When orthorhombic Zr6FeHg5 (Immm) is calculated with LDA, the mean density of states in a window of roughly ±0.4 eV centred on EF is 0.808 states/eV per atom.
When tetragonal Hf2CoIn (P4/mmm) (AFM, alternating (001) planes) is calculated with r²SCAN, the total magnetic moment per atom is 0.0 Bohr magnetons per atom.
We ran r²SCAN+D3(BJ) on C6Cl4F8N2O6 (P-1) (remark: doubtful) and found that its harmonic average of the effective mass of holes over crystal directions is 2.659 m_e.
We ran GGA-PBEsol on tetragonal Np (P4/nmm) ((001) in-plane biaxial strain of +1.2%) and found that its V/N is 18 Å^3/atom. In experiments on unstrained Np (Pnma), the volume is 19.22 Å³/atom (diffraction).
When Mo4IrRhCo2 (P4/mmm) is calculated with PET-OMat-S (machine-learned potential), the incompressibility is 255 GPa.
We ran OFR2 on orthorhombic MoPtAl (Cmmm) and found that its mean density of states in a window of roughly ±0.2 eV centred on EF is 0.471 states/eV per atom.
We ran SCAN+rVV10 on FeRh3Ni3 (I4mm) and found that its total magnetic moment per atom is 0.9 Bohr magnetons per atom.
When InAl2B2As5 (P1) (Cm order with 37% unlike pairs) is calculated with r²SCAN, the V/N is 20 Å^3/atom.
We ran r²SCAN on tetragonal UNi2B2C (I4/mmm) and found that its V/N is 11 Å^3/atom.
When monoclinic HfSn2Se6 (C2/m) is calculated with r²SCAN+rVV10, the crystal density is 6.259 g/cm^3, the average nearest-neighbor distance ⟨dNN⟩ is 2.691 angstrom, the cell length a is 14.28 angstrom, the cell parameter along the b axis is 3.797 angstrom, the lattice parameter c is 9.019 angstrom and the conventional-cell β is 105.0 deg.
When tetragonal Cs2K3AuO2Te (P-4m2) is calculated with SevenNet-0 (machine-learned potential), the V/N is 35 Å^3/atom.
When rhombohedral NaIn4I5 (R-3m) ((0001) in-plane biaxial strain of +2.4%) is calculated with HSE06, the V/N is 42 Å^3/atom.